crystal & space group & system & theory & remark & result & experiment \\
\hline
2H-SiC & P63mc & started as wurtzite & DFT (LDA) & - & energy relative to the R3m phase 2.53 meV/atom & - \\
L12 Pt₃Zn & - & - & DFT-r2SCAN & doubtful & average Fermi velocity 4.115 10⁵ m/s & - \\
CdSiO₃ & C2/m & ε_biax = -4.5% in the (100) plane & MACE-MPA-0 (machine-learned potential) & - & elastic strain energy 32.33 meV/atom; average in-plane stress (tensile positive) -6.444 GPa & - \\
wurtzite InSb & - & ε_biax = -1% in the (0001) plane & PET-OMAD-S+D3(BJ) (machine-learned potential) & - & elastic strain energy 1.742 meV/atom; average in-plane stress (tensile positive) -0.859 GPa & - \\
ZrSe₂ & Pca2₁ & - & HSE06@PBE & - & calculated lowest direct band-gap energy E_dir 1.752 eV & ZrSe2 (P-3m1): smallest direct gap 1.61 eV \\
TaWMo₂Se₈ & Pmm2 & - & r2SCAN+D3(BJ) & - & V/N 21 Å³ per atom & - \\
TiNbSi₂ & Fm-3m & - & DFT-PBEsol & - & density of electronic states g(E) within roughly 0.2 eV on either side of the Fermi level 1.032 states/eV per atom; average Fermi velocity 3.405 10⁵ m/s; free-carrier plasma energy averaged over all directions 5.395 eV; direction-averaged resistivity scaling figure of merit (ρ0λ) 7.531 10⁻¹⁶ Ω m² & - \\
L10 NiFe & P4/mmm & -0.5% biaxial strain in the (001) plane & WC & - & density of electronic states g(E) within roughly 0.2 eV on either side of the Fermi level 0.645 states/eV per atom; average Fermi velocity 4.463 10⁵ m/s; DOS spin polarization near EF -37.71 %; largest atomic spin magnetic moment 2.602 μB & unstrained NiFe (alloy, Fm-3m): ordered moment 2.6 μB (for Fe, neutron diffuse scattering) \\
KLaZr₂O₆ & Fm-3m & - & MACE-MPA-0 (machine-learned potential) & - & V/N 15 Å³ per atom & - \\
InGa2AlO6 & R3 & -4.5% biaxial strain in the (0001) plane, other dimensions held & DFT-PBEsol & - & calculated lowest direct band-gap energy E_dir 3.580 eV & - \\
MgZn₅Se₃Te₃ & P3m1 & - & PBE+D3(BJ) & - & formation energy -0.6 eV/atom & - \\
L12 Ni₃Fe & - & - & DFT-r2SCAN & - & density of electronic states g(E) within roughly 0.2 eV on either side of the Fermi level 0.573 states/eV per atom; average Fermi velocity 3.993 10⁵ m/s; DOS spin polarization near EF -54.10 %; G_VRH 108.0 GPa; Hill-averaged Young's modulus 277.0 GPa; C11 302.0 GPa & C11 250.8 GPa (rectangular parallelepiped resonance) \\
LaSi2NbO8 & I-4m2 & - & MACE-MPA-0+D3(BJ) (machine-learned potential) & - & formation energy -3.0 eV/atom & - \\
HgSbO2 & R-3m & - & SevenNet-0 (machine-learned potential) & doubtful: it relaxed to a cell whose proportions differ from the given one's by over 8% & V/N 24 Å³ per atom & - \\
LaLi₆Sc & R-3m & - & LAK & - & density of electronic states g(E) within roughly 0.2 eV on either side of the Fermi level 1.086 states/eV per atom & - \\
FePtNi₆ & P4/mmm & - & SevenNet-l3i5 (machine-learned potential) & - & formation energy -0.1 eV/atom & - \\
ZrTi₆N₇ & C2/m & +1.5% biaxial strain in (001), no Poisson relaxation & DFT-PBEsol & - & average distance from each atom to its closest neighbor 2.097 angstrom; shortest bond length from Zr to its first coordination sphere 2.210 angstrom; first-shell Zr bond distance (max.) 2.224 angstrom & - \\
Cd₃Zn₅S₈ & P3m1 & uniaxially strained by +3% along [1-100], zero transverse strain & SevenNet-l3i5 (machine-learned potential) & - & elastic strain energy 5.361 meV/atom; uniaxial stress (tension positive) 2.509 GPa & - \\
CaMgNb₂P₄ & P4/mmm & - & WC & - & calculated energy gap 0.0 eV & - \\
Na₄Au₂SbAs & Amm2 & ε_biax = -1.5% in the (100) plane & HSE06@PBE & - & calculated lowest direct band-gap energy E_dir 0.708 eV & - \\
W₂Mn₃Si & P6₃/mmc & uniaxially strained by -3.6% along [0001], zero transverse strain & SCAN & - & net spin moment 0.8 μ_B/atom & - \\
HfTiS₂Se₂ & - & ultrathin sheet, strained +0.8% along both in-plane axes & HSE03 & - & calculated lowest direct band-gap energy E_dir 0.816 eV & - \\
InGaSb₂ & P3m1 & ε_biax = -1% in the (0001) plane & DFT-PBE & - & elastic strain energy 1.941 meV/atom; average in-plane stress (tensile positive) -0.904 GPa & - \\
Ti₃Hf₂C₂N₃ & R3m & - & DFT-PBE & - & V/N 11 Å³ per atom & - \\